β-PbO (Pbcm), at 4 GPa | rev-vdW-DF2 | volume 18 Å³/atom; vs observed: PbO (Pbcm) at ambient pressure: volume 19.22 Å³/atom (diffraction)
C6Cl4S4 (P21/c) | r2SCAN+D3(BJ) | mean electron mass 1.48 m_e
Hf4GaS8 (F-43m) | DFT-HSE06 | Poisson's ratio (Hill average) 0.259 | longitudinal speed of sound in a polycrystal 3.341 km/s | transverse speed of sound in a polycrystal 1.906 km/s | elastic Debye temperature 225.9 K
Ta3Zn (Pm-3n), on the lattice of Ta3Au | DFT (LDA) (remark: doubtful) | density of states within about 0.2 eV of the Fermi level 1.319 states/eV per atom
Hf6RhSn2 (#189) | SevenNet-0 (machine-learned potential) | bulk modulus 108 GPa
NiCo2Ga3 (#123) | SevenNet-0 (machine-learned potential) (remark: doubtful: it relaxed to a cell whose proportions differ from the given one's by over 8%; without LO-TO splitting) | top optical phonon 229 cm-1
W2MoSiC4 (#156), P3m1 configuration, 30% heteroatomic pairs | DFT-r2SCAN | density 9.272 g/cm³ | mean distance to the nearest neighbour 1.965 Å | lattice constant a 3.116 Å | lattice constant c 22.98 Å
tetragonal perovskite strontium hafnate | DFT-PBEsol | energy of formation -3.5 eV/atom; vs observed: SrHfO3 (Pnma): formation enthalpy -426.26 kcal/mol (298 K)
Pb3Cl2Br4 (#164) | rev-vdW-DF2 (remark: doubtful: it relaxed to a cell whose proportions differ from the given one's by over 8%) | calculated band gap 2.6 eV
Hf6SnBi2 (#190) | DFT-PBEsol | bulk modulus 119 GPa
BaCaPBr (#166) | DFT-r2SCAN | volume 34 Å³/atom
SrGd2NiO5 (Immm) | DFT-PBEsol | energy of formation -2.7 eV/atom